Relaxed structures from a DFT study of Re on Ti's site in SrTiO3 (Pm-3m)

They can include metastable forms and reference structures, such as a clean host or a free molecule. Learned potentials proposed many of the starting structures, and made any amorphous part.

A periodic cell (O36ReSr12Ti11, charge +1, net moment 2 μB), relaxed in HSE06 with forces of up to 0.12 eV/Å left:
60
Lattice="3.9067 7.8133 3.9067 3.9067 3.9067 -7.8133 -3.9067 7.8133 -3.9067" pbc="T T T"
O 1.954 11.689 -9.765
O 1.963 5.857 -7.809
Sr 0.001 7.812 -7.814
O -1.952 9.765 -7.803
O 1.948 9.751 -7.806
Sr -0.018 11.705 -7.794
O 1.954 13.677 -7.849
O 1.956 3.901 -5.853
O 0.011 5.858 -5.86
Ti 1.901 5.855 -5.86
O 3.942 5.854 -5.862
O -1.944 7.808 -5.856
O 1.956 7.809 -5.852
Ti -1.956 9.764 -5.911
Ti 1.95 9.765 -5.861
O 3.9 9.782 -5.858
Ti 5.847 9.766 -5.868
O 1.943 11.724 -5.864
O 0.008 13.674 -5.875
O 3.9 13.676 -5.87
O 1.942 15.631 -5.864
O 3.9 17.564 -5.863
O -0.01 9.765 -5.845
Ti 1.955 13.675 -5.81
Sr 0.001 3.906 -3.904
O 1.966 5.859 -3.918
Sr 0.02 7.798 -3.924
Sr 3.886 7.827 -3.89
O -1.956 9.762 -3.872
O 1.939 9.767 -3.896
O 5.861 9.781 -3.903
Sr 0.017 11.734 -3.927
Sr 3.905 11.719 -3.91
Sr 7.788 11.71 -3.93
O 1.951 13.674 -3.917
O -1.953 3.906 -1.952
O 0.005 5.843 -1.956
Ti 1.955 5.86 -1.954
O 1.949 7.816 -1.962
Re -1.954 9.766 -1.954
O -0.037 9.771 -1.952
Ti 2.004 9.77 -1.954
O 3.894 9.767 -1.954
Ti 5.889 9.764 -1.98
O 1.95 11.724 -1.961
O 0.005 13.688 -1.951
O 0.005 1.949 -1.944
O 1.962 3.901 -1.95
Ti -1.942 5.859 -1.946
Ti 1.923 13.674 -1.927
Sr -0.023 3.922 -0.022
O 1.957 5.875 -0.008
Sr 0.022 7.796 0.022
Sr 3.904 7.814 0
O 1.942 9.768 -0.005
Sr 0.023 11.729 0.023
O 1.951 13.658 -0.004
O 1.952 3.936 1.95
O 1.951 7.813 1.952
Ti 1.953 9.766 1.953

A periodic cell (O36ReSr12Ti11, net moment 3 μB), relaxed in HSE06:
60
Lattice="3.9067 7.8133 3.9067 3.9067 3.9067 -7.8133 -3.9067 7.8133 -3.9067" pbc="T T T"
O 1.957 9.757 -7.813
Sr -0.02 11.704 -7.796
O 1.949 13.675 -7.781
O 0.001 5.867 -5.862
Ti 1.946 5.859 -5.859
O 3.873 5.856 -5.856
O 1.948 7.815 -5.857
Ti -1.954 9.766 -5.867
O 0.003 9.771 -5.87
Ti 1.952 9.766 -5.861
O 3.906 9.775 -5.867
Ti 5.855 9.767 -5.864
O 1.949 11.717 -5.855
Ti 1.952 13.673 -5.854
O 3.908 13.673 -5.857
O 3.901 17.571 -5.862
O 1.948 15.629 -5.85
O 1.953 1.96 -3.905
O 1.941 5.864 -3.904
Sr 0.018 7.798 -3.926
Sr 3.887 7.828 -3.888
O -1.95 9.763 -3.94
O 1.964 9.761 -3.91
O 5.859 9.774 -3.902
Sr 0.018 11.734 -3.925
Sr 3.904 11.723 -3.904
Sr 7.793 11.707 -3.925
O 1.952 13.666 -3.909
O 5.857 13.673 -3.91
Sr 3.904 15.623 -3.905
O 1.956 3.909 -1.959
Ti 1.953 5.859 -1.953
O -1.955 7.78 -1.955
O 1.957 7.81 -1.957
Re -1.954 9.766 -1.954
O 0.033 9.77 -1.958
Ti 1.959 9.767 -1.955
O 3.904 9.759 -1.952
Ti 5.864 9.766 -1.958
O 1.964 11.722 -1.958
O 0.004 13.681 -1.952
O 1.957 15.623 -1.964
Ti -1.949 5.858 -1.95
O -0.001 5.85 -1.947
O 3.902 5.855 -1.944
O 5.848 11.717 -1.949
Ti 1.947 13.673 -1.949
Sr -0.02 3.918 -0.019
O 1.948 5.868 -0.001
Sr 0.018 7.801 0.018
Sr 3.908 7.816 -0.003
O 1.954 9.766 0.003
Sr 0.018 11.732 0.018
Sr 3.908 11.716 -0.004
O 1.953 13.665 -0.005
O 3.903 9.766 1.95
O 1.953 3.939 1.954
O 1.955 7.813 1.955
Ti 1.953 9.766 1.953
O 1.951 11.719 1.951

A periodic cell (O36ReSr12Ti11, charge -1, net moment 2 μB), relaxed in HSE06:
60
Lattice="3.9067 7.8133 3.9067 3.9067 3.9067 -7.8133 -3.9067 7.8133 -3.9067" pbc="T T T"
Sr 3.885 7.826 -7.83
O 1.961 9.758 -7.807
Sr -0.027 11.702 -7.795
O 1.942 13.673 -7.779
O 0.002 5.869 -5.857
Ti 1.951 5.857 -5.86
O 3.875 5.854 -5.858
O 1.948 7.814 -5.857
O 5.858 7.847 -5.857
Ti -1.953 9.764 -5.856
O 0.002 9.768 -5.873
Ti 1.955 9.768 -5.867
O 3.902 9.778 -5.861
Ti 5.858 9.759 -5.859
O 1.943 11.715 -5.851
Ti 1.951 13.675 -5.865
O 3.906 13.669 -5.863
O 5.857 15.622 -5.859
O 3.9 17.574 -5.857
O -0.003 13.671 -5.848
O 1.95 15.63 -5.85
O 1.949 1.96 -3.906
O 1.947 5.868 -3.906
Sr 0.022 7.797 -3.93
Sr 3.881 7.829 -3.885
O -1.943 9.766 -3.942
O 1.958 9.757 -3.908
O 5.862 9.777 -3.899
Sr 0.025 11.737 -3.927
Sr 3.903 11.724 -3.905
Sr 7.792 11.705 -3.924
O 1.955 13.665 -3.907
O 5.855 13.672 -3.907
Sr 3.902 15.622 -3.908
O -0.001 1.956 -1.95
O 1.961 3.911 -1.964
O 0.003 5.848 -1.953
Ti -1.953 5.867 -1.956
O -1.951 7.778 -1.955
O 1.956 7.812 -1.958
Re -1.955 9.766 -1.954
O 0.03 9.771 -1.955
Ti 1.954 9.768 -1.954
O 3.904 9.757 -1.957
Ti 5.86 9.764 -1.953
O 1.964 11.719 -1.961
O 0.004 13.678 -1.956
Ti 1.953 13.674 -1.954
O 1.955 15.622 -1.965
Ti 1.951 5.857 -1.947
O 5.847 11.72 -1.946
O 1.945 5.867 -0.007
Sr 0.023 7.8 0.019
Sr 3.908 7.816 -0.002
O 1.958 9.766 0
Sr 0.023 11.734 0.02
Sr 3.907 11.715 -0.004
O 1.95 13.662 -0.009
O 1.958 7.817 1.954
Ti 1.952 9.766 1.953

A periodic cell (O36ReSr12Ti11, charge -3), relaxed in HSE06 with forces of up to 0.20 eV/Å left:
60
Lattice="3.9067 7.8133 3.9067 3.9067 3.9067 -7.8133 -3.9067 7.8133 -3.9067" pbc="T T T"
Ti 1.946 9.807 -9.771
Re 1.941 13.673 -9.767
O -0.034 9.917 -9.712
Sr 3.877 7.818 -7.815
O 2.015 9.763 -7.807
Sr -0.028 11.695 -7.813
Sr 3.901 15.644 -7.799
O 1.869 13.663 -7.75
O 3.823 5.717 -5.899
O 2.098 7.827 -5.859
O -0.004 9.605 -5.94
Ti 5.842 9.726 -5.857
Ti 1.946 9.765 -5.869
O 3.904 13.483 -5.928
Ti 1.923 13.67 -5.912
Ti 5.846 13.673 -5.859
O 2.114 15.627 -5.859
O 5.659 15.604 -5.853
Ti 1.989 5.846 -5.848
O -0.033 6.06 -5.791
O 5.716 7.879 -5.845
Ti -1.951 9.767 -5.809
O 3.889 9.951 -5.808
O 1.754 11.707 -5.846
O -1.892 9.777 -3.971
O 1.981 5.876 -3.893
Sr 0.003 7.809 -3.919
Sr 3.878 7.813 -3.897
O 1.899 9.751 -3.92
O 5.914 9.796 -3.894
Sr 0.002 11.741 -3.907
Sr 3.896 11.736 -3.905
Sr 7.793 11.702 -3.923
O 2.011 13.667 -3.893
O 5.774 13.666 -3.909
Sr 3.89 15.606 -3.91
O 2.129 3.92 -1.968
O -0.007 5.676 -2.005
O -1.834 7.746 -1.97
O 1.784 7.801 -1.954
O 3.916 9.566 -2.025
Ti 1.893 9.777 -1.965
O 2.134 11.72 -1.971
O 0.01 13.521 -2.009
Ti 1.954 13.677 -1.968
O 1.769 15.626 -1.954
O -0.02 2.144 -1.887
Ti 1.935 5.858 -1.945
O 3.886 6.024 -1.875
Ti 5.834 9.759 -1.94
O 0.06 9.908 -1.913
O 5.656 11.721 -1.936
O 1.868 5.863 -0.008
Sr 0.002 7.805 0.001
Sr 3.898 7.832 0.005
O 2.016 9.774 0.004
O 5.778 9.773 -0.016
Sr 3.893 11.701 0
O 1.876 13.643 -0.014
O 2.129 7.835 1.945

A periodic cell (O36ReSr12Ti11, charge -1), relaxed in HSE06 with forces of up to 0.12 eV/Å left:
60
Lattice="3.9067 7.8133 3.9067 3.9067 3.9067 -7.8133 -3.9067 7.8133 -3.9067" pbc="T T T"
Re 1.941 13.671 -9.766
O -0.019 9.883 -9.709
Sr 3.872 7.821 -7.83
O 2.019 9.776 -7.802
Sr -0.036 11.69 -7.8
O 1.866 13.648 -7.76
Sr 3.914 15.648 -7.786
O 3.884 5.738 -5.916
Ti 1.942 5.85 -5.855
O 2.073 7.815 -5.871
O -0.01 9.641 -5.942
Ti 5.832 9.736 -5.854
Ti 1.936 9.764 -5.874
O 3.895 13.538 -5.924
Ti 1.932 13.668 -5.889
Ti 5.845 13.671 -5.862
O 2.069 15.641 -5.869
O -0.005 5.992 -5.797
O 5.725 7.869 -5.825
Ti -1.962 9.766 -5.831
O 3.889 9.909 -5.798
O 1.8 11.709 -5.814
O 5.72 15.614 -5.834
O -1.889 9.786 -3.959
O 2.01 5.894 -3.905
Sr 0.007 7.798 -3.929
Sr 3.875 7.825 -3.887
O 1.875 9.722 -3.907
O 5.91 9.819 -3.892
Sr 0.008 11.743 -3.922
Sr 3.896 11.73 -3.904
Sr 7.782 11.696 -3.931
O 5.793 13.65 -3.905
O 2.007 13.69 -3.901
Sr 3.89 15.612 -3.913
O 2.079 3.919 -1.986
O -0.009 5.724 -2.023
Ti -1.958 5.887 -1.962
O -1.841 7.756 -1.976
O 3.888 9.636 -2.016
Ti 1.939 9.771 -1.961
O 2.071 11.716 -1.997
O -0.006 13.552 -2.014
Ti 1.933 13.678 -1.962
O -0.012 2.079 -1.892
Ti 1.939 5.855 -1.942
O 3.89 5.989 -1.881
O 1.806 7.815 -1.934
Ti 5.852 9.757 -1.947
O -0.003 9.897 -1.895
O 5.723 11.728 -1.916
O 1.817 15.616 -1.948
O 1.866 5.848 -0.011
Sr 0.015 7.797 0.014
Sr 3.896 7.822 0.006
O 1.998 9.798 -0.002
O 5.782 9.761 -0.008
Sr 3.892 11.707 -0.006
O 1.878 13.629 -0.018
O 2.078 7.827 1.926

A periodic cell (O36ReSr12Ti11, charge +3), relaxed in DD-RSH-CAM with forces of up to 0.16 eV/Å left:
60
Lattice="3.9067 7.8133 3.9067 3.9067 3.9067 -7.8133 -3.9067 7.8133 -3.9067" pbc="T T T"
O 1.955 7.827 -9.763
O 0.009 9.785 -9.771
Ti 1.972 9.681 -9.747
O 1.954 13.671 -7.92
O 1.966 5.856 -7.815
Sr -0.001 7.813 -7.796
O 1.95 9.789 -7.828
Sr -0.036 11.694 -7.762
Sr 3.935 11.682 -7.784
Ti -1.963 9.757 -5.969
O 1.978 3.907 -5.87
O 0.006 5.852 -5.857
Ti 1.844 5.851 -5.868
O 4.013 5.861 -5.866
O 1.968 7.802 -5.868
O 3.921 9.746 -5.856
Ti 1.943 9.766 -5.851
O 1.96 11.73 -5.875
O 0.01 13.678 -5.876
O 3.907 13.674 -5.876
Ti 5.858 13.672 -5.86
O 1.964 15.625 -5.887
O -1.965 7.814 -5.833
O -0.01 9.762 -5.845
Ti 1.959 13.681 -5.751
Sr 0.035 11.746 -3.958
Sr 0.015 3.907 -3.906
O -1.961 5.878 -3.898
O 1.97 5.856 -3.918
Sr 0.05 7.787 -3.942
Sr 3.856 7.838 -3.872
O 5.867 9.748 -3.916
O 1.935 9.77 -3.897
Sr 3.888 11.717 -3.907
O 1.952 13.681 -3.913
O 1.954 17.571 -3.901
O -1.955 9.769 -3.8
O -0.014 5.88 -1.958
Ti 1.961 5.859 -1.963
O -1.954 7.915 -1.956
Re -1.954 9.766 -1.953
O -0.107 9.765 -1.95
O 3.899 9.773 -1.957
Ti 5.915 9.766 -2.011
O -1.953 11.618 -1.953
O -0.001 1.95 -1.937
O 1.946 3.896 -1.939
O 1.938 7.824 -1.947
Ti 2.06 9.775 -1.946
O 1.928 11.719 -1.944
O -0.01 13.655 -1.949
Ti 1.895 13.672 -1.896
Sr -0.031 3.943 -0.031
O 1.955 5.837 0.014
Sr 3.905 7.811 -0.018
O 1.94 9.769 0.001
Sr 0.036 11.736 0.037
Ti 1.932 5.942 1.933
O 1.95 7.797 1.949
Sr 3.868 7.795 3.869

A periodic cell (O36ReSr12Ti11, charge +2, net moment 1 μB), relaxed in DD-RSH-CAM with forces of up to 0.11 eV/Å left:
60
Lattice="3.9067 7.8133 3.9067 3.9067 3.9067 -7.8133 -3.9067 7.8133 -3.9067" pbc="T T T"
O 0.006 9.769 -9.767
O 1.98 5.855 -7.809
Sr -0.007 7.816 -7.81
O -1.95 9.77 -7.803
O 1.958 9.764 -7.816
Sr -0.018 11.697 -7.772
Sr 3.923 11.692 -7.784
O 1.954 13.676 -7.839
Sr 3.927 15.639 -7.78
O 1.992 3.917 -5.854
Ti 1.842 5.852 -5.863
O 4.028 5.863 -5.86
O 1.978 7.795 -5.861
Ti -1.96 9.762 -5.922
O -0.003 9.753 -5.856
Ti 1.94 9.761 -5.856
Ti 5.837 9.808 -5.874
O 1.951 11.717 -5.859
O 5.856 11.71 -5.862
O 3.907 13.675 -5.856
Ti 5.859 13.672 -5.86
O 1.959 15.639 -5.858
O 3.914 9.761 -5.848
Ti 1.958 13.677 -5.799
Sr 0.011 3.906 -3.89
O 1.976 5.866 -3.921
Sr 0.02 7.795 -3.932
Sr 3.885 7.83 -3.882
O -1.955 9.763 -3.881
O 1.93 9.759 -3.894
O 5.865 9.772 -3.899
Sr 0.016 11.742 -3.949
Sr 3.894 11.72 -3.923
O 1.949 13.669 -3.918
O -1.951 3.916 -1.952
O 1.954 3.908 -1.955
O -0.009 5.865 -1.966
Ti 1.963 5.864 -1.958
O 3.909 5.872 -1.958
O -1.955 7.836 -1.955
O 1.928 7.83 -1.953
Re -1.954 9.766 -1.953
O -0.123 9.763 -1.954
Ti 2.063 9.774 -1.95
O 3.896 9.782 -1.952
Ti 5.918 9.767 -1.987
O -1.952 11.696 -1.953
O 1.914 11.708 -1.96
O -0.007 13.67 -1.954
O 3.916 13.657 -1.955
O 1.947 15.613 -1.956
Ti -1.932 5.817 -1.94
Ti 1.893 13.671 -1.92
Sr -0.019 3.933 -0.03
O 1.947 5.861 0.002
Sr 3.911 7.809 -0.003
O 1.925 9.771 -0.005
O 1.947 13.667 -0.008
O 3.906 9.764 1.949
Sr 3.883 7.799 3.873

A periodic cell (O36ReSr12Ti11, charge +1, net moment 2 μB), relaxed in DD-RSH-CAM with forces of up to 0.13 eV/Å left:
60
Lattice="3.9067 7.8133 3.9067 3.9067 3.9067 -7.8133 -3.9067 7.8133 -3.9067" pbc="T T T"
O 1.953 11.684 -9.765
O 1.954 13.677 -7.85
O 1.962 5.857 -7.809
Sr 0.002 7.812 -7.814
O 1.949 9.749 -7.807
O -1.952 9.765 -7.803
Sr -0.017 11.704 -7.795
O 1.956 3.902 -5.853
O 0.011 5.858 -5.859
Ti 1.9 5.855 -5.86
O 3.943 5.855 -5.862
O -1.945 7.809 -5.856
O 1.955 7.809 -5.852
Ti -1.956 9.763 -5.912
Ti 1.95 9.766 -5.861
O 3.901 9.784 -5.859
Ti 5.848 9.769 -5.868
O 1.943 11.725 -5.863
O 0.008 13.674 -5.873
O 3.9 13.676 -5.868
O 1.943 15.63 -5.865
O 3.9 17.562 -5.863
O -0.01 9.765 -5.848
Ti 1.955 13.675 -5.809
Sr 0.001 3.906 -3.903
O 1.964 5.859 -3.917
Sr 0.019 7.798 -3.922
Sr 3.887 7.828 -3.892
O -1.955 9.762 -3.87
O 1.941 9.767 -3.896
O 5.861 9.783 -3.902
Sr 0.015 11.735 -3.926
Sr 3.905 11.719 -3.911
Sr 7.79 11.709 -3.928
O 1.95 13.674 -3.918
O -1.953 3.905 -1.952
O 1.962 3.901 -1.951
O 0.004 5.842 -1.955
Ti 1.955 5.86 -1.953
O 1.95 7.816 -1.962
Re -1.954 9.766 -1.954
O -0.038 9.771 -1.952
Ti 2.005 9.771 -1.954
O 3.894 9.768 -1.955
Ti 5.888 9.765 -1.979
O 1.949 11.723 -1.961
O 0.005 13.69 -1.951
O 0.005 1.95 -1.945
Ti -1.943 5.856 -1.947
Ti 1.924 13.674 -1.928
Sr -0.022 3.923 -0.021
O 1.956 5.877 -0.007
Sr 0.021 7.795 0.02
Sr 3.903 7.813 0
O 1.944 9.768 -0.005
Sr 0.022 11.73 0.021
O 1.951 13.656 -0.005
O 1.952 3.941 1.951
O 1.952 7.814 1.952
Ti 1.953 9.766 1.953

A periodic cell (O36ReSr12Ti11, net moment 3 μB), relaxed in DD-RSH-CAM with forces of up to 0.12 eV/Å left:
60
Lattice="3.9067 7.8133 3.9067 3.9067 3.9067 -7.8133 -3.9067 7.8133 -3.9067" pbc="T T T"
O 1.957 9.756 -7.813
Sr -0.018 11.706 -7.796
O 1.95 13.675 -7.771
O -0.001 5.866 -5.862
Ti 1.941 5.859 -5.859
O 3.863 5.856 -5.856
O 1.946 7.816 -5.857
Ti -1.953 9.766 -5.872
O 0.003 9.771 -5.871
Ti 1.952 9.766 -5.861
O 3.906 9.777 -5.866
Ti 5.855 9.773 -5.864
O 1.949 11.716 -5.853
O 3.908 13.673 -5.856
O 3.901 17.57 -5.862
Ti 1.952 13.672 -5.849
O 1.948 15.628 -5.849
O 1.953 1.959 -3.907
O 1.94 5.864 -3.903
Sr 0.017 7.8 -3.924
Sr 3.888 7.825 -3.89
O -1.951 9.764 -3.949
O 1.965 9.761 -3.911
O 5.859 9.775 -3.903
Sr 0.016 11.732 -3.924
Sr 3.903 11.722 -3.904
Sr 7.795 11.708 -3.923
O 1.952 13.666 -3.907
O 5.856 13.673 -3.91
Sr 3.904 15.624 -3.904
O 1.956 3.909 -1.96
Ti 1.953 5.859 -1.953
O -1.955 7.77 -1.954
O 1.959 7.81 -1.957
Re -1.954 9.766 -1.954
O 0.042 9.77 -1.958
Ti 1.964 9.766 -1.955
O 3.906 9.759 -1.952
Ti 5.865 9.766 -1.959
O 1.965 11.721 -1.958
O 0.004 13.682 -1.952
O 1.957 15.624 -1.965
O -0.001 5.849 -1.948
Ti -1.95 5.852 -1.95
O 3.902 5.855 -1.943
O 5.847 11.717 -1.949
Ti 1.947 13.673 -1.948
Sr -0.018 3.917 -0.017
O 1.948 5.87 -0.001
Sr 0.016 7.802 0.016
Sr 3.907 7.815 -0.003
O 1.956 9.766 0.002
Sr 0.016 11.73 0.016
Sr 3.908 11.717 -0.003
O 1.953 13.664 -0.005
O 3.904 9.766 1.948
O 1.953 3.949 1.954
O 1.954 7.815 1.955
Ti 1.953 9.766 1.953
O 1.951 11.717 1.951

A periodic cell (O36ReSr12Ti11, charge -1, net moment 2 μB), relaxed in DD-RSH-CAM:
60
Lattice="3.9067 7.8133 3.9067 3.9067 3.9067 -7.8133 -3.9067 7.8133 -3.9067" pbc="T T T"
Sr 3.889 7.824 -7.827
O 1.96 9.755 -7.805
Sr -0.022 11.704 -7.797
O 1.943 13.673 -7.77
O 0.001 5.868 -5.858
Ti 1.949 5.858 -5.86
O 3.867 5.855 -5.858
O 1.946 7.814 -5.855
O 5.858 7.855 -5.857
Ti -1.953 9.765 -5.859
O 0.002 9.768 -5.874
Ti 1.954 9.768 -5.867
O 3.901 9.78 -5.86
Ti 5.858 9.763 -5.859
Ti 1.951 13.674 -5.862
O 3.906 13.669 -5.861
O 5.857 15.619 -5.859
O 3.899 17.572 -5.856
O 1.943 11.714 -5.848
O -0.003 13.671 -5.847
O 1.949 15.63 -5.847
O -1.944 9.766 -3.951
O 1.949 1.96 -3.907
O 1.946 5.868 -3.906
Sr 0.019 7.8 -3.926
Sr 3.885 7.826 -3.889
O 1.959 9.757 -3.908
O 5.861 9.78 -3.897
Sr 0.019 11.734 -3.925
Sr 3.903 11.723 -3.906
Sr 7.796 11.707 -3.921
O 1.955 13.666 -3.906
O 5.853 13.672 -3.906
Sr 3.904 15.624 -3.907
O -0.001 1.956 -1.953
O 1.962 3.912 -1.967
O 0.004 5.846 -1.953
Ti -1.953 5.862 -1.955
O -1.951 7.77 -1.955
O 1.958 7.811 -1.959
Re -1.955 9.766 -1.954
O 0.038 9.771 -1.955
Ti 1.957 9.768 -1.954
O 3.904 9.758 -1.956
Ti 5.86 9.764 -1.954
O 1.966 11.719 -1.962
O 0.006 13.68 -1.957
Ti 1.952 13.675 -1.954
O 1.956 15.623 -1.967
Ti 1.951 5.857 -1.947
O 5.845 11.72 -1.946
O 1.945 5.87 -0.009
Sr 0.018 7.801 0.015
Sr 3.907 7.815 -0.002
O 1.959 9.766 -0.002
Sr 0.018 11.732 0.016
Sr 3.907 11.716 -0.003
O 1.951 13.659 -0.01
O 1.957 7.82 1.954
Ti 1.952 9.766 1.953

A periodic cell (O36ReSr12Ti11, charge -3), relaxed in DD-RSH-CAM:
60
Lattice="3.9067 7.8133 3.9067 3.9067 3.9067 -7.8133 -3.9067 7.8133 -3.9067" pbc="T T T"
Ti 1.946 9.805 -9.771
Re 1.941 13.673 -9.767
O -0.032 9.893 -9.715
Sr 3.892 7.806 -7.803
O 2.007 9.756 -7.802
Sr -0.014 11.709 -7.822
Sr 3.889 15.635 -7.81
O 1.874 13.662 -7.727
O 3.798 5.737 -5.891
O 2.073 7.829 -5.857
O 0 9.626 -5.94
Ti 5.842 9.727 -5.856
Ti 1.945 9.764 -5.867
O 3.904 13.506 -5.916
Ti 1.922 13.666 -5.912
Ti 5.847 13.673 -5.861
O 2.091 15.628 -5.854
O 5.683 15.596 -5.856
Ti 1.987 5.848 -5.848
O -0.039 6.037 -5.796
O 5.735 7.903 -5.846
Ti -1.948 9.771 -5.808
O 3.885 9.936 -5.82
O 1.776 11.703 -5.837
O -1.899 9.777 -3.993
O 1.968 5.879 -3.891
Sr -0.01 7.82 -3.908
Sr 3.891 7.804 -3.906
O 1.913 9.747 -3.923
O 5.908 9.802 -3.893
Sr -0.012 11.728 -3.898
Sr 3.896 11.728 -3.91
Sr 7.805 11.71 -3.91
O 2.003 13.666 -3.886
O 5.776 13.67 -3.912
Sr 3.894 15.611 -3.913
O 2.106 3.924 -1.976
O -0.003 5.69 -1.994
O -1.853 7.723 -1.969
O 1.809 7.797 -1.957
O 3.922 9.59 -2.019
Ti 1.895 9.774 -1.966
O 2.117 11.721 -1.972
O 0.008 13.547 -2.005
Ti 1.956 13.678 -1.969
O 1.791 15.625 -1.959
O -0.021 2.12 -1.898
Ti 1.936 5.859 -1.947
O 3.882 6 -1.875
Ti 5.833 9.758 -1.939
O 0.084 9.889 -1.923
O 5.672 11.719 -1.935
O 1.876 5.87 -0.012
Sr -0.012 7.818 -0.012
Sr 3.894 7.826 0.006
O 2.014 9.77 0.004
O 5.786 9.774 -0.022
Sr 3.892 11.708 0.003
O 1.881 13.637 -0.014
O 2.106 7.842 1.949

A periodic cell (O36ReSr12Ti11, charge -1), relaxed in DD-RSH-CAM with forces of up to 0.20 eV/Å left:
60
Lattice="3.9067 7.8133 3.9067 3.9067 3.9067 -7.8133 -3.9067 7.8133 -3.9067" pbc="T T T"
Re 1.942 13.672 -9.767
O -0.018 9.848 -9.722
Sr 3.878 7.814 -7.825
O 2.003 9.766 -7.798
Sr -0.03 11.697 -7.806
Sr 3.907 15.64 -7.792
O 1.88 13.652 -7.736
O 3.863 5.763 -5.904
Ti 1.941 5.851 -5.855
O 2.042 7.816 -5.867
O -0.003 9.669 -5.934
Ti 5.834 9.739 -5.853
Ti 1.939 9.762 -5.873
O 3.894 13.569 -5.901
Ti 1.932 13.663 -5.888
Ti 5.846 13.672 -5.863
O 2.037 15.641 -5.862
O -0.007 5.963 -5.808
O 5.75 7.895 -5.829
Ti -1.959 9.768 -5.832
O 3.89 9.89 -5.812
O 1.827 11.705 -5.811
O 5.748 15.607 -5.838
O -1.905 9.786 -3.983
O 1.99 5.891 -3.904
Sr -0.002 7.805 -3.924
Sr 3.882 7.818 -3.895
O 1.893 9.725 -3.907
O 5.896 9.82 -3.892
Sr 0.001 11.737 -3.916
Sr 3.895 11.727 -3.906
Sr 7.785 11.701 -3.926
O 1.991 13.686 -3.893
O 5.803 13.657 -3.904
Sr 3.889 15.616 -3.913
O 2.052 3.922 -1.988
O -0.004 5.743 -2.008
Ti -1.956 5.885 -1.962
O -1.868 7.731 -1.973
O 3.891 9.665 -2.005
Ti 1.942 9.768 -1.962
O 2.044 11.714 -1.991
O -0.004 13.587 -2
Ti 1.936 13.677 -1.964
O 1.846 15.615 -1.956
O -0.01 2.051 -1.914
Ti 1.941 5.856 -1.945
O 3.888 5.962 -1.886
O 1.839 7.813 -1.94
Ti 5.852 9.756 -1.943
O 0.019 9.872 -1.908
O 5.746 11.728 -1.921
O 1.879 5.859 -0.013
Sr 0.007 7.805 0.006
Sr 3.894 7.818 0.006
O 1.986 9.792 -0.003
O 5.798 9.765 -0.015
Sr 3.892 11.71 -0.004
O 1.891 13.627 -0.016
O 2.047 7.837 1.931
